Calculations on Mg2Cd2S2TeSe (P4/mmm) with HSE06 yield a mean atomic volume of 22.0 Å3/atom.
With r2SCAN, we obtain for OsPd8 (I4/mmm) (remark: doubtful: two programs disagree under PBEsol) a net magnetization of 0.40 μB/atom.
Calculations on trigonal Au4 Ga3 Sb3 (P3m1) with r2SCAN yield a bulk modulus B_0 of 86 GPa.
Calculations on NdAlSi2 (P-3m1) (+2.4% biaxial strain in the (0001) plane, other dimensions held) with HSE06 yield a net magnetization of 0.78 μB/atom.
With GLLB-SC, we obtain for monoclinic Mo1 O8 W1 Zr1 (Cm) (uniaxially strained by -1.5% along [010]) an average electron effective mass of 1.28 m₀.
With LAK, we obtain for 3C-aluminium nitride (under 3 GPa) (remark: doubtful) a direction-averaged hole mass m_h (harmonic mean) of 0.718 m₀.
With PBEsol, we obtain for KTlI2 (R-3m) a direction-averaged hole mass m_h (harmonic mean) of 1.038 m₀.
Calculations on trigonal Ca2 Mn1 S3 (P-3m1) with r2SCAN (remark: not the ground state) yield a direction-averaged hole mass m_h (harmonic mean) of 0.590 m₀, a G_VRH of 39.84 GPa, an E_VRH of 100.2 GPa, an elastic stiffness coefficient c11 of 119.5 GPa, an elastic stiffness coefficient c12 of 45.07 GPa and an elastic stiffness coefficient c13 of 42.66 GPa.
Calculations on monoclinic Cd1 Mg4 S6 Sn1 (P2/m) with r2SCAN (remark: doubtful: it includes the strain energy of another functional's geometry) yield an E_f of -1.28 eV atom⁻¹.
With r2SCAN, we obtain for tetragonal Pt4 S1 (P-42_1c) (under 5 GPa) a mean atomic volume of 15.0 Å3/atom.
Calculations on cubic Mo1 Ni7 (Fm-3m) ((001)-plane biaxial strain: -1.5%) with PBEsol yield a spin polarization ratio near the Fermi energy of -24.18 %, a maximum site-projected spin moment of 0.612 μ_B, a strain energy per atom of 4.673 meV per atom and a mean in-plane stress σ_∥ (positive = tensile) of -4.525 GPa.
Calculations on tetragonal Ca1 Cr1 O2 (P4/mmm) with r2SCAN (remark: not the ground state) yield a net magnetization of 0.87 μB/atom.
With rVV10, we obtain for tetragonal Co1 Pt5 Zn4 (P4/mmm) a lowest optical phonon frequency at Γ (imaginary shown as negative) of 37.31 cm^-1.
Calculations on tetragonal Ag2 Cu2 Ga1 In1 Sc2 (P-4m2) with vdW-DF3-opt1 yield a D(E) averaged from about 0.2 eV below to about 0.2 eV above E_F of 0.374 states/eV per atom.
With r2SCAN, we obtain for LiNbO3-type zinc metagermanate (R3c) ((11-20)-plane biaxial strain: -2.4%) a photon energy at which the absorption coefficient reaches 10 μm⁻¹ of 4.526 eV, a R(589 nm) of 11.87 %, a real refractive index (589 nm) of 2.051, an optical constant k at λ = 589 nm of 0.000, a real refractive index (193 nm) of 2.346 and an optical constant k at λ = 193 nm of 0.421.
With rev-vdW-DF2, we obtain for trigonal elemental sulfur (P3_221) (uniaxially strained by +0.5% along [0001]) (remark: doubtful: it relaxed to a cell whose proportions differ from the given one's by over 8%) a calculated E_gap of 1.72 eV. Experiment gives unstrained S (orthorhombic, Fddd) a band gap of 2.6 eV.
Calculations on monoclinic Ni1 Pd1 Sr2 Te4 (C2/m) with PET-OMat-S (machine-learned potential) yield a mean atomic volume of 30.8 Å3/atom.
Calculations on orthorhombic Cd1 O4 Sn2 Zn1 (Imm2) (in the MgSn2ZnO4 lattice) with GW (G0W0@HSE06) yield a calculated E_gap of 1.95 eV.
With r²SCAN+D3(BJ), we obtain for triclinic C10H6Se2 (P-1) a mean atomic volume of 11.6 Å3/atom. In experiments on it, the volume is 12.25 Å³/atom (298 K, diffraction).
With LAK, we obtain for tetragonal Fe6 Ga1 Ge1 (P4/mmm) a D(E) averaged from about 0.2 eV below to about 0.2 eV above E_F of 0.400 states/eV per atom, a spin polarization ratio near the Fermi energy of -5.82 % and a maximum site-projected spin moment of 2.744 μ_B.
With PBEsol, we obtain for MnRh5Ga6 (Immm) a D(E) averaged from about 0.4 eV below to about 0.4 eV above E_F of 0.424 states/eV per atom.
With r2SCAN, we obtain for In2Al3N3P2 (R3m) (-3% uniaxial strain along [0001]) a unit-cell parameter a of 3.546 angstrom, a cell parameter along the c axis of 43.38 angstrom, a density of 4.371 g/cm3, an average nearest-neighbour interatomic distance of 2.049 angstrom, a distance from nitrogen to the closest atom in its first coordination shell of 1.860 angstrom and a longest N–X distance (X = first-shell neighbor) of 2.164 angstrom.
With r2SCAN, we obtain for tetragonal Cu1 Ge1 Mn2 (P4/mmm) (up-up-down-down antiferromagnetic order) (remark: doubtful) an E − E(FM start) of -14.71 meV per Mn atom.
With r²SCAN-L, we obtain for tetragonal Mo1 Ru3 Ti4 (P4/mmm) a mean atomic volume of 14.9 Å3/atom.